ScSbNi2O6 [R3, #146] ((11-20) in-plane biaxial strain of -1.5%) was studied in DFT-PBEsol (remark: not the ground state), where its largest spin moment on one atom equals 1.564 μB, its energy relative to the unstrained cell equals 4.377 meV/atom and its mean in-plane stress, positive in tension equals -4.413 GPa. As measured, unstrained ScSbNi2O6 (R3) has an ordered moment of 1.72 μB (for Ni, 4 K, neutron powder diffraction).
Na2RuBr6 (sodium ruthenium bromide) [R-3, #148] was studied in DFT-HSE06, where its largest spin moment on one atom equals 1.634 μB.
wolframite-type MoNiO4 (uniaxial strain ε = +1.2% along [100]) was studied in r2SCAN+rVV10 (remark: not the ground state), where its largest spin moment on one atom equals 1.673 μB. In experiments on unstrained MoNiO4 (C2/m), the ordered moment is 1.45 μB (for Ni, 1.5 K, neutron powder diffraction).
NaTbO2 (sodium terbium oxide) [I41/amd, #141] was studied in r2SCAN+SOC, where its largest spin moment on one atom equals 5.769 μB and its largest orbital moment on one atom, in size equals 0.368 μB.
Within PBEsol+U, Cs2NaFeCl6 double perovskite [Fm-3m] is found to have a largest spin moment on one atom of 4.149 μB. Experimentally, it has an ordered moment of 3.4 μB (for Fe, 1.5 K, neutron powder diffraction).
Within rVV10, MgV2Br6 (magnesium vanadium bromide) [C2/m, #12] (lattice parameters set to MgV2Cl6 values) is found to have a largest spin moment on one atom of 2.595 μB.
CsOsF6 [R-3] was studied in r2SCAN+SOC, where its largest spin moment on one atom equals 2.217 μB and its largest orbital moment on one atom, in size equals 0.101 μB.
CoPtF6 (cobalt platinum fluoride) [R-3, #148] ((10-10) in-plane biaxial strain of +0.8%) was studied in r2SCAN+rVV10, where its largest spin moment on one atom equals 2.701 μB.